GaPt2TiSr (I-4m2) (-1.5% biaxial strain in the (001) plane) was studied in HISS, where its volume per atom equals 19.8 Å³/atom.
Within HSE06+D3, AgNCO (Cmcm) (+2% biaxial strain in the (100) plane) (remark: doubtful: it relaxed to a cell whose proportions differ from the given one's by over 8%) is found to have a volume per atom of 15.8 Å³/atom.
Mg2CaSb2 (P-3m1) (+0.5% uniaxial strain along [11-20]) was studied in r²SCAN, where its volume per atom equals 28.6 Å³/atom. When unstrained Mg2CaSb2 (P-3m1) is measured, the volume is 28.51 Å³/atom (diffraction).
Within MACE-MPA-0 (machine-learned potential), In2CuAsSe2 (I-4m2) (-1.5% biaxial strain in the (001) plane) is found to have a volume per atom of 26.6 Å³/atom.
PtSrO3 (Imma) was studied in HSE, where its volume per atom equals 12.3 Å³/atom.
NbO (Pm-3m) was studied in HSE, where its volume per atom equals 12.3 Å³/atom. As measured, it has a volume of 12.44 Å³/atom (diffraction).
SnZrBa2O6 (P4/mmm) was studied in AM05, where its volume per atom equals 14.4 Å³/atom.
Within HSE, PbSe2 (I4/mcm) (at 0.5 GPa) is found to have a volume per atom of 26.8 Å³/atom.
Within r²SCAN, MoAlGe (P3212) is found to have a volume per atom of 14.9 Å³/atom.
Within HSE, LaBaNO (R3m) (+1% biaxial strain in the (10-10) plane) is found to have a volume per atom of 20.0 Å³/atom.
Within HISS, NiCuGe3O8 (Cm) is found to have a volume per atom of 10.1 Å³/atom.
Within PET-OMAD-S (machine-learned potential), Hg3STe2 (Imm2) is found to have a volume per atom of 31.3 Å³/atom.
Within GGA-PBEsol, ordered V3Al0.5Ga0.5 (Pm-3) is found to have a volume per atom of 13.3 Å³/atom.
GaAl3P2Bi2 (R3m) (+0.75% biaxial strain in the (0001) plane) was studied in r²SCAN, where its volume per atom equals 26.2 Å³/atom.
Within r²SCAN, ZrAuCu2 (Pmm2) is found to have a volume per atom of 15.7 Å³/atom.
Within rVV10+SOC, CsRbLi4AsP (Pmm2) is found to have a volume per atom of 25.2 Å³/atom.